formula  space group  system  measured  theory  remark  volume per atom [Å³/atom]
monoclinic In$_3$GaP$_2$Sb$_2$  Pm  -  -  r2SCAN  -  29
tetragonal ZrMn$_2$Zn$_3$  P4/mmm  -  -  MACE-MPA-0 (machine-learned potential)  -  15
monoclinic In$_3$GaP$_4$O$_{16}$  C2  -  -  r2SCAN  -  9
monoclinic Ca$_2$CrVO$_6$  C2/m  -  -  r2SCAN  -  11
orthorhombic Nb$_3$B$_4$  Immm  uniaxial strain ∥ [100]: +1.2%  unstrained Nb3B4 (Immm): volume = 10.97 Å³/atom (diffraction)  PET-OMat-S (machine-learned potential)  -  11
CaInF6  Fm-3m  +1.5% biaxial strain in the (001) plane  -  MACE-MPA-0 (machine-learned potential)  -  23
YPdGeSi  Cmcm  +1.5% biaxial strain in the (010) plane  -  PET-MAD-S 1.6 (machine-learned potential)  -  19
ZrRh5  Cmmm  -  -  PBEsol  -  14
rhombohedral Sc$_2$Ti$_2$Ir$_3$  R$\bar{3}$m  -  -  PET-MAD-S 1.6 (machine-learned potential)  -  18
NbPt  Pm-3m  -  -  r²SCAN+rVV10  -  17
trigonal Sn$_5$Ge$_{10}$Pb  P3m1  (0001) plane strained biaxially by +1%  -  r2SCAN  -  28
tetragonal GeTiO$_3$  P4mm  P = 12 GPa  -  r2SCAN  -  11
tetragonal LaOs$_2$Ge$_2$  I4/mmm  -  -  r2SCAN  -  19
chalcopyrite silver selenogallate  -  P = 2 GPa  AgGaSe2 (I-42d) at ambient pressure: volume = 24.26 Å³/atom (diffraction)  PET-OMAD-S (machine-learned potential)  -  24
trigonal Fe$_3$Co$_3$Pd$_4$  P3m1  -  -  PBEsol  -  13
rhombohedral Co$_4$PtRh$_3$  R3m  P = 2.5 GPa  -  PBEsol  -  12
monoclinic Al$_7$P$_6$Sb  Cm  -  -  GFN1-xTB (tight binding)  -  22
NbMnNi2  I4/mmm  -  -  PBEsol  -  12
triclinic C$_{14}$H$_4$S$_{12}$  P$\bar{1}$  (010) plane strained biaxially by +2.4%  unstrained C14H4S12 (P-1): volume = 15.67 Å³/atom (292 K, diffraction)  r²SCAN+D3(BJ)  -  16
cubic RbHgBr$_3$  Pm$\bar{3}$m  -  -  PBEsol  -  34
rhombohedral PtNi$_3$Se$_6$  R3  -  -  r²SCAN+rVV10  -  18
monoclinic La$_2$YIn$_3$S$_6$  C2/m  (010) plane strained biaxially by +1.5%  -  r2SCAN  -  28
BaIn  Pm-3m  -  -  r2SCAN  -  39
orthorhombic Co$_6$Ga$_5$Ge  Cmmm  in the ferromagnetic phase  -  PBEsol  -  12
monoclinic In$_3$GaSb$_4$Se$_4$Te$_8$  Pm  -  -  vdW-DF2  doubtful: this method may have relaxed the cell to another structure than the given one  35
Cs2ScRuO6  Fm-3m  -  -  MACE-MPA-0 (machine-learned potential)  -  14
tetragonal Nb$_2$Co$_3$Al  P4/mmm  (110) plane strained biaxially by +3%  -  r2SCAN  -  13
YLuCd2P2O2  P2/m  -  -  r2SCAN  -  18
rhombohedral Mg$_2$MoInO$_6$  R3  (0001) plane strained biaxially by +1%  -  r2SCAN  -  11
rhombohedral Sc$_2$InO  R$\bar{3}$m  -  -  GAM  -  17
triclinic C$_6$H$_{14}$N$_4$O$_4$Te$_2$  P$\bar{1}$  P = 0.5 GPa  -  rVV10  -  11
TiMoAlC  P-3m1  -  -  LDA  -  13